Calculated properties

In2AlGaO6 (R3, No. 146) by LDA → electron effective mass 0.24 electron masses
MgSnO2 (010) (P21/m, No. 11), 7.0-Å-thick slab by GGA-PBEsol → mean distance to the nearest neighbour 2.023 Å, distance between the film's outermost nuclei 5.287 Å, shortest distance between two atoms 1.965 Å
MgZnBi4O12 (Pm, No. 6) by GGA-PBEsol → volume 13.3 Å³ per atom
As4S4TeSe (Imm2) by PBEsol+D3 (remark: doubtful: it relaxed to a cell whose proportions differ from the given one's by over 8%) → formation energy 0.00 eV per atom
Na2ThF6 (10-10) (P-62m, No. 189), 15.6-Å-thick slab by HSE → calculated band gap 8.51 eV
Heusler NbRu2Al (110), 6.5-Å-thick slab by GGA-PBEsol → density of states within about 0.2 eV of the Fermi level 0.790 states/eV per atom
ordered CaTe0.75Se0.25 (Pm-3m, No. 221), Sb_Se, 1-in-4 replacement by LDA (remark: doubtful: it includes the strain energy of another functional's geometry) → substitution energy 2.90 eV
Zr2CN (P4/mmm, No. 123) by LDA → density of states within about 0.4 eV of the Fermi level 0.256 states/eV per atom
Nb4SiTe4 (Pbam, No. 55), two-dimensional structure, 1L by PBE+D3(BJ) → electron affinity 4.71 eV
Nb5W3C8 (I4/mmm) by LAK → density of states within about 0.4 eV of the Fermi level 0.382 states/eV per atom
PdAuSn8 (C222, No. 21) by GGA-PBE → lowest optical phonon at the zone centre (negative if imaginary) 35.02 cm⁻¹
ordered GaTe0.5Se0.5 (P3m1, No. 156), two-dimensional structure, N = 2 layers by PBE+D3(BJ) (remark: doubtful) → electron affinity 4.49 eV
TiTaCN (R3m, No. 160), Se_C, 1-in-7 replacement by GGA-PBEsol → density of states within about 0.4 eV of the Fermi level 0.390 states/eV per atom
Ag3Cu3In2 (Pmm2, No. 25), Mg_In (next to 4 Ag, 2 Cu and 6 In), dopant: Mg, 25% by GGA-PBE → density of states within about 0.4 eV of the Fermi level 0.276 states/eV per atom
Nb2Br7Cl (Cm) by PET-MAD-S 1.6+D3(BJ) (machine-learned potential) → formation energy -1.31 eV per atom
lithium gallium sulfide (R3m, No. 160) by PET-OMAD-S (machine-learned potential) → volume 19.6 Å³ per atom; vs lab value: LiGaS2 (Pna21): volume 19.90 Å³/atom (diffraction)
LiTi2O4 (010) (Imm2, No. 44), 6.0-Å-thick slab by GGA-PBEsol → work function 2.63 eV
K2PtS2 (Immm), (010) surface, 10.3 Å film by HSE06@PBE → electron affinity 3.49 eV
HfTaC2 (R-3m, No. 166), neutral Va_Hf, pure-element reservoirs, 28-atom supercell by GGA-PBEsol → formation energy 6.60 eV
MgCdZn2O4 (Pm, No. 6), neutral Va_Cd, supercell size: 32 atoms by LDA → net spin moment of the cell 1.949 μB, largest spin moment on one atom 0.267 μB
HfZrTiGeO8 (P222, No. 16) by r²SCAN → mean distance from Ge to its 4 nearest neighbours 1.781 Å
ordered Ga0.5Al0.5N (Cm, No. 8), neutral Cu_i, pure-element reservoirs, 36-atom supercell by PBE+D3(BJ) (remark: doubtful: it includes the strain energy of another functional's geometry) → formation energy 6.37 eV
Rb5Ca2As3 (I4/mmm) by r²SCAN → electron effective mass 0.19 electron masses
ordered In0.75Al0.25P (Pmm2, No. 25) by PET-OMat-S (machine-learned potential) → volume 24.9 Å³ per atom